With PET-MAD-S 1.6 (machine-learned potential), we obtain for TaRuP₂ (Pmm2, No. 25) (remark: without LO-TO splitting) a maximum zone-center phonon frequency (no LO-TO splitting) of 382 1/cm.

Calculations on ZnSO₄ (F4̄3m, No. 216) (at 1.5 GPa) with vdW-DF-cx yield a mean atomic volume of 20 A^3/atom. Experiment gives ZnSO4 (Pnma) at ambient pressure a volume of 11.55 Å³/atom (diffraction).

With DFT-PBE, we obtain for HfGeO₄ (Cmmm, No. 65) ((010) in-plane biaxial strain of -2.4%) a theoretical energy band gap of 2.0 eV.

With DFT-PBEsol, we obtain for Co2Cu2Al (Imm2) (-1.5% uniaxial strain along [100], other dimensions held) (remark: doubtful) a uniaxial normal stress (compression negative) of -4.442 GPa.

With DFT-r2SCAN, we obtain for an isolated sheet of NbWTe₄ (in-plane εxx = εyy = +1%) (remark: without LO-TO splitting) a maximum zone-center phonon frequency (no LO-TO splitting) of 257 1/cm.

With DFT-PBE, we obtain for MgZnW2O8 (P2) an a-axis length of 4.739 Å, a lattice constant b of 5.782 Å, a unit cell dimension c of 4.975 Å, a ρ of 7.130 g/cm^3, an average nearest-neighbor distance of 1.891 Å and a cell angle beta (conventional cell) of 90.63 °.

Calculations on FeCoAl₂As₂ (R3̄m, No. 166) ((112̄0) in-plane biaxial strain of +2%) with DFT-PBE yield a unit cell dimension c of 21.53 Å, a ρ of 5.752 g/cm^3, an average nearest-neighbor distance of 2.435 Å, a minimum first-shell coordination distance d_min of Co of 2.414 Å, a longest Co–X distance (X = first-shell neighbor) of 2.438 Å and a strain component in the direction normal to (112̄0) of -2.054 %.

With DFT-PBE, we obtain for Co2NiMn (I4/mmm) a ρ of 8.419 g/cm^3, an average nearest-neighbor distance of 2.491 Å, an a-axis length of 3.523 Å and an average Mn-site bond length (12 nearest neighbors) of 2.528 Å.

With rSCAN, we obtain for TaHf₅ (P6̄2m, No. 189) (remark: doubtful: it includes the strain energy of another functional's geometry) a heat of formation of 0.1 eV atom⁻¹.

Calculations on Ti₄CN₃ (R3̄m, No. 166) (cell parameters taken from Hf₄CN₃) with DFT-PBEsol yield an average nearest-neighbor distance of 2.244 Å and an average Ti-site bond length (6 nearest neighbors) of 2.261 Å.

Calculations on MoW3S8 (R3m) (-2.25% biaxial strain in the (0001) plane, other dimensions held) with DFT-HSE06 yield a theoretical minimum direct band gap of 2.026 eV. When Mo0.25W0.75S2 (alloy, P63/mmc) is measured, the optical gap is 1.9 eV (1 layer, reflectance contrast at room temperature).

Calculations on TiSiN₂O (Cc, No. 9) with DFT-PBE (remark: doubtful) yield a directional harmonic mean hole mass ⟨1/mh*⟩⁻¹ of 2.265 mₑ.

With DFT-r2SCAN, we obtain for Ni3Au (Pm-3m) a mean density of states in a window of roughly ±0.2 eV centred on EF of 1.378 states/eV per atom, a spin polarization ratio near the Fermi energy of -79.25 % and a largest atomic spin magnetic moment of 0.690 Bohr magnetons.

Calculations on HfVN₂ (Imm2, No. 44) with DFT-PBEsol yield a mean atomic volume of 10 A^3/atom.

With AM05, we obtain for GeTiO₄ (P4̄m2, No. 115) (cell parameters taken from GeSnO₄) a theoretical energy band gap of 1.1 eV.

With DFT-PBEsol, we obtain for Na₄MnN₂S (P4/mmm, No. 123) (at 6 GPa) a mean atomic volume of 14 A^3/atom.

Calculations on Pb₂ZrRuO₆ (I4mm, No. 107) with WC yield a net magnetic moment μ of 0.2 μB per atom.

With PET-OMat-S (machine-learned potential), we obtain for Hf3ZrTi2N6 (P-1) (+1.6% biaxial strain in the (001) plane, other dimensions held) an E_strained − E_unstrained of 9.598 meV per atom and a mean in-plane stress σ∥ (positive = tensile) of 8.337 GPa.

Calculations on TiTa₂Si₆ (C222, No. 21) (-3% [010] uniaxial strain) with DFT-PBE yield a mean atomic volume of 14 A^3/atom.

With DFT (LDA), we obtain for SbB₃N₄ (Pmm2, No. 25) a mean density of states in a window of roughly ±0.2 eV centred on EF of 0.209 states/eV per atom.

With HSE06@PBE, we obtain for LaYAl₂O₆ (P4/mmm, No. 123) (at 1.5 GPa) a theoretical minimum direct band gap of 5.351 eV.

Calculations on ZrTa₅C₆ (P3̄m1, No. 164) (-1% [112̄0] uniaxial strain) with DFT-r2SCAN yield a mean atomic volume of 11 A^3/atom.

Calculations on B2 RuAl (Pm-3m) with DFT (LDA) yield a mean atomic volume of 13 A^3/atom. When it is measured, the volume is 13.39 Å³/atom (diffraction).

Calculations on Fe2CoNi (P4/mmm) (-1% biaxial strain in the (100) plane) with TPSS yield a mean density of states in a window of roughly ±0.2 eV centred on EF of 1.118 states/eV per atom, an average electron speed at the Fermi level of 2.525 10⁵ m/s, a spin polarization ratio near the Fermi energy of -75.02 % and a largest atomic spin magnetic moment of 2.703 Bohr magnetons.